DFT results

1. NbHfP<sub>2</sub> in P-3m1, No. 164, P-3m1 ordered phase, 25% dissimilar pairs: r²SCAN density of states within about 0.4 eV of the Fermi level 0.440 states/eV per atom
2. hcp yttrium, +1.2% equibiaxial strain in (0001): MEAM (force field) (remark: without LO-TO splitting) highest zone-center phonon frequency 137 cm-1
3. Pb2ZrSnO6 in Amm2: SevenNet-l3i5 (machine-learned potential) volume 14.7 Å³/atom
4. Ru<sub>2</sub>BiLaO<sub>6</sub> in R32, No. 155, P = 7.5 GPa: CHGNet 0.3.0 (machine-learned potential) volume 12.1 Å³/atom
5. TiZrCaSrO<sub>6</sub> in F-43m, No. 216: GGA-PBE lattice constant a 8.066 Å, density 4.591 g/cm³, mean distance to the nearest neighbour 2.149 Å
6. Al<sub>2</sub>Au<sub>2</sub>Th in P4/nmm, No. 129: PET-OMat-S (machine-learned potential) elastic constant C44 58.37 GPa, Poisson's ratio (Hill average) 0.311, longitudinal speed of sound in a polycrystal 4.012 km/s, transverse speed of sound in a polycrystal 2.103 km/s, elastic Debye temperature 256.3 K
7. MoWTaAs<sub>3</sub> in P-6m2, No. 187: PET-OMAD-S (machine-learned potential) volume 16.2 Å³/atom
8. SnTi<sub>2</sub>Ba<sub>3</sub>O<sub>9</sub> in Amm2, No. 38: SevenNet-l3i5 (machine-learned potential) volume 13.7 Å³/atom
9. Zn3VN3 in P63/mmc: GGA-PBEsol mean electron effective mass 0.14 m_e
10. Na2TaNbO6 in R3, +1% uniaxial strain along [0001]: HSE06@PBE calculated band gap 4.60 eV
11. CoNiSi4 in R-3m, +2% biaxial strain in the (10-10) plane: GGA-PBE density of states within about 0.4 eV of the Fermi level 0.238 states/eV per atom, energy relative to the unstrained cell 8.715 meV/atom, mean in-plane stress, positive in tension 5.125 GPa
12. bismuth antimonide in P4/mmm, No. 123: PET-OMat-S (machine-learned potential) formation energy 0.08 eV/atom
13. AlGa<sub>3</sub>P<sub>4</sub> in Pmm2, No. 25, [100], [010] shear strain component = +1.12%: PW91 energy relative to the unstrained cell 0.285 meV/atom, shear stress 0.385 GPa
14. ZrGe3O8 in C222: GGA-PBEsol lattice constant a 5.345 Å, lattice constant b 9.592 Å, lattice constant c 5.361 Å, density 5.281 g/cm³, mean distance to the nearest neighbour 1.911 Å, shortest distance from Zr to its first shell of neighbours 2.040 Å
15. α-cristobalite silica: rigid-ion Morse (force field) volume 13.3 Å³/atom; vs experiment: volume 14.36 Å³/atom (301 K, diffraction)
16. LaZr3Si4 in Pm: PET-MAD-S 1.6 (machine-learned potential) volume 19.5 Å³/atom
17. Al<sub>4</sub>CuRh in P4/mmm, No. 123: PET-OMat-S (machine-learned potential) shear modulus (Hill average) 44.82 GPa, Young's modulus (Hill average) 118.2 GPa, elastic constant C11 182.5 GPa, elastic constant C12 34.47 GPa, elastic constant C13 89.74 GPa, elastic constant C33 203.7 GPa
18. SnCaF<sub>2</sub>I<sub>2</sub>, two-dimensional crystal: GGA-PBEsol (remark: doubtful) ionization energy 5.90 eV
19. MgSrOS in R3m, No. 160: GGA-PBEsol hole mass (harmonic mean over directions) 0.616 m_e
20. α-calcium fluoride: GGA-PBEsol (remark: without LO-TO splitting) highest zone-center phonon frequency 320 cm-1; vs experiment: highest zone-centre phonon 320 cm⁻¹ (fluorite, Raman spectroscopy)
21. ZnCd<sub>7</sub>S<sub>4</sub>Te<sub>4</sub> in R3m, No. 160: PET-OMat-S (machine-learned potential) lowest optical phonon at the zone centre (negative if imaginary) 15.39 cm⁻¹
22. Ga<sub>4</sub>P<sub>2</sub>AsSb in P-42m, No. 111: GGA-PBEsol (remark: doubtful: the gap is so narrow that the bands may be inverted) hole mass (harmonic mean over directions) 0.081 m_e
23. mercuric chloride, two-dimensional crystal: PBE0@PBE calculated band gap 4.62 eV
24. MoTaS<sub>4</sub>, two-dimensional crystal, constrained to the TaMoSe<sub>4</sub> lattice: GGA-PBE density of states within about 0.2 eV of the Fermi level 0.393 states/eV per atom